In4GaN5 (I4/m), +1.6% uniaxial strain along [100]
functional: r²SCAN
atomic volume: 12 Å3/atom

Pt$_{2}$AgCu$_{3}$ (P4/mmm, no. 123)
functional: vdW-DF3-opt1
atomic volume: 14 Å3/atom

Cr3Si-type Mo$_{3}$Al, under uniaxial strain of -1% in the [111] direction
functional: SG4
atomic volume: 15 Å3/atom

Pb2HfNbO6 (I4/mmm)
functional: GGA-PBEsol
atomic volume: 14 Å3/atom

ZrVCu$_{2}$Ga$_{4}$ (P4mm, no. 99), under uniaxial strain of -1.5% in the [100] direction
functional: HSE06
atomic volume: 15 Å3/atom

Ba$_{2}$TaPbO$_{6}$ (P4/mmm, no. 123)
functional: HSE06
atomic volume: 15 Å3/atom

Cu$_{2}$Sn$_{2}$Te$_{3}$ (P2$_{1}$/c, no. 14)
functional: GGA-PBEsol
atomic volume: 24 Å3/atom

ordered In$_{0.8}$Ga$_{0.2}$P$_{0.2}$Sb$_{0.8}$ (R3m, no. 160)
functional: GGA-PBEsol
atomic volume: 32 Å3/atom

Ti4Al (I4/mmm)
functional: GGA-PBEsol
atomic volume: 16 Å3/atom

La$_{3}$Rh$_{4}$Ge$_{4}$ (Immm, no. 71)
functional: PET-OMAD-S (machine-learned potential)
atomic volume: 20 Å3/atom

M-type LuTaO4 (C2/c), -1% biaxial strain in the (001) plane
functional: r²SCAN
atomic volume: 12 Å3/atom
observed: unstrained LuTaO4 (P2/c): volume = 11.92 Å³/atom (diffraction)

VGeO$_{4}$ (I$\bar{4}$, no. 82)
functional: GGA-PBEsol
atomic volume: 18 Å3/atom

SmPt2Zn2 (P4/mmm, #123), +0.8% biaxial strain in the (110) plane
functional: r²SCAN
atomic volume: 19 Å3/atom

V2CrTi (P4/mmm)
functional: r²SCAN
atomic volume: 13 Å3/atom

Ti6Co5Ir (Immm)
functional: r²SCAN
atomic volume: 14 Å3/atom

AgInTeS (I2$_{1}$2$_{1}$2$_{1}$, no. 24)
functional: GGA-PBEsol
atomic volume: 28 Å3/atom